When Bi$_4$Sb$_2$Te$_9$ [C2/m] ((001) biaxial strain, ε = +3%) is calculated with PBE+D3(BJ), the total energy per atom referenced to zero strain is 11.29 meV/atom and the mean in-plane stress σ$_∥$ (positive = tensile) is 1.770 GPa.
We ran LDA on orthorhombic Ge$_{2}$TaZr [Pmm2] and found that its mean atomic volume is 17 Å^3/atom.
We ran PET-OMat-S (machine-learned potential) on GaInAsSb [R3m] (at 6 GPa) and found that its mean atomic volume is 27 Å^3/atom.
We ran rev-vdW-DF2 on intermetallic TiNb [Cmmm] and found that its average DOS within approximately ±0.4 eV of the Fermi level is 1.620 states/eV per atom.
When Ge$_2$ZrTiO$_6$ [P4mm] is calculated with PBEsol, the formation energy is -2.3 eV per atom.
We ran PW91 on lanthanum palladium arsenide (LaPd$_2$As$_2$) [P4/mmm] and found that its average DOS within approximately ±0.2 eV of the Fermi level is 0.367 states/eV per atom.
We ran PBE on Ta2CN [Imm2] and found that its average DOS within approximately ±0.2 eV of the Fermi level is 0.532 states/eV per atom and its mean Fermi speed is 3.422 10⁵ m/s.
We ran r2SCAN on KO$_3$Cl [R3m] (same cell size and shape as KO$_3$Br) and found that its average electron effective mass is 1.30 mₑ.
When potassium zinc sulfide (K$_6$ZnS$_4$) [P6$_3$mc] is calculated with r2SCAN, the average electron effective mass is 0.41 mₑ.
We ran LDA+U on GeTiO4 [P-3m1] (P-3m1 order with 62% unlike pairs) and found that its mean atomic volume is 23 Å^3/atom.
When lanthanum bismuth aluminum oxide (LaBiAl$_2$O$_6$) [R32] is calculated with PBE, the a is 5.413 Å, the c-axis lattice parameter is 13.14 Å, the ρ$_{calc}$ is 7.438 g/cm3 and the average nearest-neighbor distance is 2.028 Å.
When iridium manganese sulfide (IrMnS$_4$) [P2$_1$/c] is calculated with PBEsol, the mean atomic volume is 14 Å^3/atom.
As measured, PbTiO3 (tetragonal perovskite, P4mm) has a bulk modulus of 85.7 GPa (X-ray diffraction). When cubic PbTiO3 [Pm-3m] is calculated with PBE, the bulk modulus K is 173 GPa.
When cesium tetrachlorochromate(II) [I4/mmm] ((001) biaxial strain, ε = +2%) is calculated with PBE, the density of states at the Fermi energy is 0.114 states/eV per atom, the spin polarization ratio near the Fermi energy is 100 %, the highest spin moment of any atom is 3.382 μB and the mean in-plane stress σ$_∥$ (positive = tensile) is 0.707 GPa.
When zinc oxide (Zn$_3$O$_4$) [Fd$\bar{3}$m] ((111) biaxial strain, ε = -1.2%) is calculated with PBEsol, the computed band-gap energy is 0.0 eV.
Experiment gives Mo (Im-3m) a C44 of 110 GPa (bcc, single crystal, 298 K), a Poisson's ratio of 0.31 (293 K), a longitudinal speed of sound of 6.45 km/s (ultrasonic), a transverse speed of sound of 3.35 km/s (polycrystal, 295 K) and a Debye temperature of 375 K (calorimetric, heat capacity fit). We ran PBE on molybdenum and found that its elastic constant C$_{44}$ is 102.7 GPa, its isotropic Poisson ratio (VRH) is 0.300, its longitudinal wave velocity of the polycrystalline aggregate is 6.459 km s⁻¹, its v$_t$ (polycrystal) is 3.455 km s⁻¹ and its Debye temperature (elastic) is 457.7 K.
When niobium tantalum carbide (NbTaC$_2$) [R3m] is calculated with PET-OMAD-S (machine-learned potential) (remark: without LO-TO splitting), the top zone-centre optical mode is 655 cm^-1.
Experiment gives Tl3AsSe3 (R3m) at ambient pressure a band gap of 1.3 eV. We ran HSE06@PBE on Tl3AsSe3 [R3m] (at 2 GPa) and found that its computed direct band gap is 0.783 eV.
When BaSrCa2Sn2 [Pmn21] (+3.6% shear strain between [001] and [100]) is calculated with PBEsol, the average nearest-neighbor distance is 3.276 Å, the shortest Sn nearest-neighbour distance is 3.159 Å and the first-shell Sn bond distance (max.) is 3.839 Å.
When Na$_2$Cs$_2$Sb$_2$O$_5$ [Cm] ((010) biaxial strain, ε = +1%) is calculated with PBE, the a is 10.77 Å, the lattice constant b is 6.801 Å, the c-axis lattice parameter is 7.905 Å, the ρ$_{calc}$ is 3.648 g/cm3, the average nearest-neighbor distance is 2.198 Å and the shortest O nearest-neighbour distance is 1.931 Å.
We ran PBE on AgLaO$_{6}$V$_{2}$ [P4/mmm] (at 8 GPa) (remark: doubtful) and found that its c-axis lattice parameter is 7.617 Å and its first-shell V bond distance (max.) is 1.991 Å.
We ran r²SCAN+D3(BJ)-ATM on barium aluminum tantalate [P4/mmm] and found that its bulk modulus K is 177 GPa.
We ran HSE06 on an atomically thin sheet of tungsten dioxide and found that its computed direct band gap is 2.773 eV.
When strontium tin silicide (SrSn$_2$Si$_2$) [P$\bar{3}$m1] is calculated with PBE, the average DOS within approximately ±0.2 eV of the Fermi level is 0.259 states/eV per atom.
When RbGeBrI$_2$ [Cm] ([001] axis strained uniaxially by +2.4%) is calculated with PBEsol, the a is 8.470 Å, the lattice constant b is 8.246 Å, the c-axis lattice parameter is 5.677 Å, the ρ$_{calc}$ is 4.132 g/cm3, the average nearest-neighbor distance is 2.868 Å and the first-shell Rb bond distance (max.) is 4.162 Å.
When bismuth aluminum oxide (BiAlO$_3$) [R$\bar{3}$] (at 4.5 GPa) is calculated with PBEsol, the hole eff. mass (directional harmonic avg.) is 0.982 mₑ.
When titanium molybdenum carbide (TiMoC$_2$) [P4/mmm] is calculated with PBEsol (remark: without LO-TO splitting), the top zone-centre optical mode is 635 cm^-1.
We ran PBEsol on an atomically thin sheet of AlFeO$_2$Cl$_2$ (remark: not the ground state; doubtful) and found that its WF is 6.3 eV.
When SnHfSiO6 [P2] is calculated with HSE06@PBE, the computed direct band gap is 5.369 eV.
When sodium cadmium selenide (Na$_2$CdSe$_2$) [Ibam] is calculated with PET-OMat-S+D3(BJ) (machine-learned potential), the mean atomic volume is 25 Å^3/atom.
We ran PBE+U on iron silver fluoride (Fe$_2$AgF$_6$) [P4$_2$nm] and found that its magnetization M is 0.1 μB/atom.
When tungsten chromium nitride (WCr$_7$N$_8$) [P3m1] is calculated with PBEsol, the ρ$_{calc}$ is 8.367 g/cm3, the average nearest-neighbor distance is 1.989 Å, the a is 5.407 Å, the c-axis lattice parameter is 5.172 Å and the mean Cr-site bond distance (CN = 6) is 2.024 Å.